First-principles data

PBE0@PBE predicts that a (110) slab of cadmium pyroarsenate (Cd2As2O7) (approximately 11 Å thick, with S on the outermost O sites) has an EA of 4.17 eV.

r2SCAN gives the (100) surface of GeTiO4 [P-421m] (9.1 Å film) an EA of 5.72 eV.

PBEsol gives the (010) surface of GaAl3PSb3 [Cm, monoclinic] (film 8.5 angstroms in thickness) an EA of 4.24 eV.

LDA predicts that the (110) surface of chalcopyrite CuGaSe2 [I-42d] (5.9 Å film) has an EA of 4.87 eV. Measurements on CuGaSe2 (I-42d) find an electron affinity of 4 eV.

PBE0@PBE predicts that the (11-20) surface of Zn3S2Se [P3m1] (7.7 Å film) has an EA of 2.94 eV.

revPBE gives a sheet of Hf3ZrS8 [P-3m1] (1 layer) an EA of 5.10 eV.

r2SCAN gives a 2D slab of SnPt2S2Te4 an EA of 4.26 eV.

HSE06 gives the (11-20) surface of CaCdAsBr [P-6m2, hexagonal] (film 7.2 angstroms in thickness) an EA of 2.51 eV.

r2SCAN gives the (11-20) surface of B2PSb [P3m1, trigonal] (film 3.5 angstroms in thickness) an EA of 4.35 eV.

r²SCAN+D3(BJ) gives a 2D slab of γ-indium monoselenide [R3m, rhombohedral] (1 ML) an EA of 4.25 eV. As measured, InSe (layered, R3m) has an electron affinity of 4.45 eV (few layers).

PBEsol gives the (11-20) surface of ordered GaP0.5As0.5 [P3m1, trigonal] (film 7.8 angstroms in thickness) an EA of 3.88 eV.

HSE06@PBE gives the (001) surface of rutile stannic oxide (film 8.0 angstroms in thickness) an EA of 5.68 eV. When SnO2 (P42/mnm) is measured, the electron affinity is 4.3 eV.

HSE06@PBE gives the (11-20) surface of CdZnSSe [R3m, rhombohedral] (film 12.0 angstroms in thickness) an EA of 3.90 eV.

PBE+D3(BJ) gives a 2D slab of W2MoS6 (tungsten molybdenum sulfide) [Cm, monoclinic] (3L) (remark: doubtful) an EA of 4.01 eV.

PBEsol predicts that a substitutional Pb impurity at the Ge site (Pb_Ge) in a sheet of germanium monoselenide (GeSe) (1-in-16 replacement) (remark: doubtful) has an EA of 3.34 eV.

PBEsol gives the (100) surface of zirconium oxide (ZrO2) [Pca21, orthorhombic] (film 7.9 angstroms in thickness) an EA of 3.77 eV. In experiments on ZrO2 (phase not stated), the electron affinity is 2.4 eV.

WC predicts that a neutral missing Se atom (V_Se) in a sheet of tungsten diselenide (WSe2) (36-atom supercell) has an EA of 4.03 eV.

PBE0@PBE gives the (010) surface of LaTaO4 [P2/c] (11.3 Å film) an EA of 1.54 eV.

PBE0@PBE predicts that a 2D slab of 3R-molybdenum diselenide [R3m, rhombohedral] (1 ML) has an EA of 3.05 eV.

PBE predicts that the (11-20) surface of α-alane (aluminium hydride) (film 4.4 angstroms in thickness) has an EA of 3.34 eV.

r2SCAN gives a (110) slab of BeSnP2 (beryllium tin phosphide) (≈10-Å-thick layer, indices in the ordered crystal's lattice basis) an EA of 4.70 eV.

PBE+rVV10L gives a 2D slab of YBi2SbS6 [Cm, monoclinic] (1 ML) (remark: doubtful) an EA of 4.83 eV.

LDA gives the (110) surface of HfSnS4 (hafnium tin sulfide) [Imma, orthorhombic] (film 10.4 angstroms in thickness) an EA of 5.36 eV.

HSE06@PBE predicts that a 2D slab of SnPtS2Se2 [Pm, monoclinic] (2L) (remark: doubtful) has an EA of 4.28 eV.